Computed values

At the r²SCAN+U level, Ba$_{5}$Ni$_{5}$F$_{29}$ (P1) shows a theoretical density of 4.67 g/cc and a formation energy ΔE$_{cp}$ relative to the most competing phases of 32 meV per atom.
At the r2SCAN level, IrOs2O6 (P21/c) shows a theoretical density of 11.58 g/cc, a formation energy ΔE$_{cp}$ relative to the most competing phases of 47 meV per atom, an E$_{coh}$ per atom of 5.48 eV per atom and a density of states at the Fermi level of 0.49 per eV per atom.
According to r²SCANh, spinel CdAl$_{2}$S$_{4}$ has an average volume per atom of 19.4 Å3/atom. In the lab, CdAl2S4 (I-4) shows a volume of 22.82 Å³/atom (diffraction).
At the PBE level, CuPO$_{3}$ (R32) shows a theoretical density of 1.26 g/cc, a formation energy ΔE$_{cp}$ relative to the most competing phases of 42 meV per atom and an E$_{coh}$ per atom of 4.81 eV per atom.
According to HSE06, Cs$_{2}$RbYF$_{6}$ (C2/c) has a computed band gap of 8.16 eV.
According to r2SCAN, MnFe$_{2}$GaN$_{4}$ (I$\bar{4}$2m) has a theoretical density of 5.43 g/cc, a formation energy ΔE$_{cp}$ relative to the most competing phases of 109 meV per atom, an E$_{coh}$ per atom of 4.60 eV per atom and a density of states at the Fermi level of 0.20 per eV per atom.
According to r2SCAN, Nb3Mo3Si2 (R32) has an average volume per atom of 15.5 Å3/atom.
According to PBE, CaCuSn (Pnma) has an E$_{f}$ of -0.46 eV per atom.